Calculations on the (10-10) wurtzite cadmium selenide surface (7.6 Å slab) with r2SCAN (remark: doubtful: it includes the strain energy of another functional's geometry) yield a surface energy per unit area of 0.31 J/m².
With HSE06@PBE, we obtain for the (001) HfNF surface (P-1, triclinic) (15.9 Å slab) a theoretical energy gap of 3.20 eV.
Calculations on an ultrathin sheet of molybdenum dibromide dioxide (MoO2Br2) (Cc, monoclinic) (1 monolayer) with rev-vdW-DF2 yield an ionisation energy of 7.00 eV.
Calculations on InB2N3 (P6_3/mcm, hexagonal) with PBE+D3(BJ) yield a theoretical max. energy gap near EF of 2.396 eV and a theoretical HOMO-LUMO energy gap ΔEHL of 2.396 eV.
Calculations on the (0001) surface of β-Si3N4 (P63/m) (7.3 Å film) with r2SCAN yield an ionisation energy of 6.00 eV.
With PBEsol, we obtain for a neutral aluminum vacancy defect in gallium aluminum nitride (Ga5AlN6) (P3m1, trigonal) (calculated in a cell of 48 atoms) (remark: doubtful: the moment doesn't fit the electron count, so bands are partly filled on this k-mesh) a net magnetic moment of the simulation cell (spin only) of 2.88 Bohr magnetons and a maximum spin magnetic moment on a single atom of 0.439 Bohr magnetons.
Calculations on bismuth substituting for germanium (6-fold site) in Ge2SiN4 (Imma, orthorhombic) (1 of 8 replaced) with PBEsol yield an energy of substitution of 5.71 eV.
Calculations on tungsten substituting for tantalum in TaNbRu2 intermetallic (P4/mmm, tetragonal) (doped with 25% tungsten and biaxially strained by -0.8% in the (001) plane) with vdW-DF-C09 yield a D(E) averaged from about 0.4 eV below to about 0.4 eV above EF of 0.856 states/eV per atom.
With HSE03, we obtain for Cd8TeSe7 (P3m1, trigonal) a theoretical energy gap of 1.19 eV.
Calculations on Sb substituting for Te (next to 3 Mo) in MoVTe4 (P-6m2) (25% Sb) with SCAN yield a D(E) averaged from about 0.4 eV below to about 0.4 eV above EF of 0.551 states/eV per atom, a spin polarization near the Fermi level of -1.35 %, a net magnetic moment of the simulation cell (spin only) of 0.933 Bohr magnetons and a maximum spin magnetic moment on a single atom of 1.163 Bohr magnetons.
Calculations on the neutral aluminum self-interstitial in Al4Sb3P (P-43m, cubic) (32-atom supercell, referenced to the pure elements) with LAK (remark: doubtful: it includes the strain energy of another functional's geometry) yield a formation energy of 2.76 eV.
With r2SCAN, we obtain for the (100) face of silver copper indium sulfide (AgCuIn2S4) (I-4, tetragonal) (5.6 Å slab) (remark: doubtful: it includes the strain energy of another functional's geometry) a surface energy per unit area of 0.85 J/m².
With PBE, we obtain for the (11-20) face of bismuth phosphide (BiP) (R3m, rhombohedral) (10.2 Å slab) (remark: doubtful: it includes the strain energy of another functional's geometry) a surface energy per unit area of 0.43 J/m².
Experimentally, undoped B6As (R-3m) has a band gap of 3.2 eV. With HSEsol, we obtain for tellurium substituting for arsenic in boron subarsenide (B6As) (1 of 4 replaced) a theoretical max. energy gap near EF of 2.600 eV and a theoretical HOMO-LUMO energy gap ΔEHL of 0.000 eV.
With PBE, we obtain for Li8SbAsV2O12 (C2, monoclinic) (remark: not the ground state; doubtful) a D(E) averaged from about 0.4 eV below to about 0.4 eV above EF of 0.259 states/eV per atom, a spin polarization near the Fermi level of 91.85 % and an energy of mixing ΔE_mix (reference states: Li4SbVO6 and Li4AsVO6, both in space group C2) of 9.427 meV atom⁻¹.
Experimentally, Na3Bi (monolayer (single triple layer), (001) oriented, P63/mmc) has a band gap of 0.44 eV (monolayer, film, 5 K, scanning tunnelling spectroscopy). Calculations on hexagonal sodium bismuthide (P6_3/mmc, hexagonal) with HSE06 yield a theoretical energy gap of 0.24 eV.
Calculations on the (100) face of Ru5Ni intermetallic (Pmn2_1, orthorhombic) (8.1 Å slab) with rVV10 yield a D(E) averaged from about 0.2 eV below to about 0.2 eV above EF of 1.554 states/eV per atom.
Calculations on a (100) film of InBi (about 10 Å thick, with Sb for the outermost Bi) with PBE yield an average nearest-neighbor distance of 3.094 angstrom, a thickness excluding van der Waals radii of 7.363 angstrom and a minimum distance d_min from a substitution site to any atom in the rest of the slab of 3.037 angstrom.
With LAK, we obtain for magnesium substituting for silicon (site 3 of 4) in SiGe (P1, triclinic) (1 of 16 replaced) (remark: doubtful: it includes the strain energy of another functional's geometry) an energy of substitution of 1.90 eV.
With PBEsol, we obtain for thortveitite-type magnesium pyroarsenate (C2/m, monoclinic) a smallest interatomic separation of 1.683 angstrom.
Calculations on the (11-20) face of sodium bismuth sulfide (NaBiS2) (R-3m, rhombohedral) (8.0 Å slab) with PBEsol yield a surface energy per unit area of 0.45 J/m².
With WC, we obtain for the (010) face of titanium vanadium silicide (TiVSi4) (Amm2, orthorhombic) (6.9 Å slab) a theoretical energy gap of 0.00 eV.
With WC, we obtain for arsenic substituting for oxygen (site 5 of 5) in silicon dioxide (SiO2) (C2, monoclinic) (1 of 24 replaced) a net magnetic moment of the simulation cell (spin only) of 1 Bohr magnetons and a maximum spin magnetic moment on a single atom of 0.750 Bohr magnetons.
With MACE-MPA-0 (machine-learned potential), we obtain for a neutral N vacancy (site 1 of 2) in Hf4AlN3 (P63/mmc) (48-atom cell, from the pure elements) a formation energy of 3.66 eV.
Calculations on Ca2Pb3Sn3 (P-4m2) with TPSS (remark: doubtful) yield a D(E) averaged from about 0.4 eV below to about 0.4 eV above EF of 0.487 states/eV per atom.
With PET-OMat-S+D3(BJ) (machine-learned potential), we obtain for the (001) Hg2P3Cl surface (C2/c, monoclinic) (7.5 Å slab) a surface energy per unit area of 0.82 J/m².
In the lab, Al (Fm-3m) shows a volume of 16.60 Å³/atom (diffraction). Calculations on dhcp aluminum with PW91 yield an atomic volume of 16.7 Å3/atom.
Calculations on sulfur substituting for nitrogen in titanium mononitride (TiN) (1 of 16 replaced) with MACE-MPA-0 (machine-learned potential) yield an energy of substitution of 2.37 eV.
With PET-MAD-S 1.6 (machine-learned potential), we obtain for In2SbAs (P-4m2) an atomic volume of 31.6 Å3/atom.
Calculations on the (001) face of Cu2NiSn intermetallic (Cmcm, orthorhombic) (8.7 Å slab) with r2SCAN (remark: doubtful) yield a D(E) averaged from about 0.2 eV below to about 0.2 eV above EF of 0.430 states/eV per atom.
With PBE, we obtain for W2MoNbS8 (P-6m2) a D(E) averaged from about 0.4 eV below to about 0.4 eV above EF of 0.188 states/eV per atom.
With PBE, we obtain for the (10-10) surface of Mn3Ni6InGa2 (P-3m1) (3.6 Å film) (remark: doubtful) a spin polarization near the Fermi level of -26.73 %.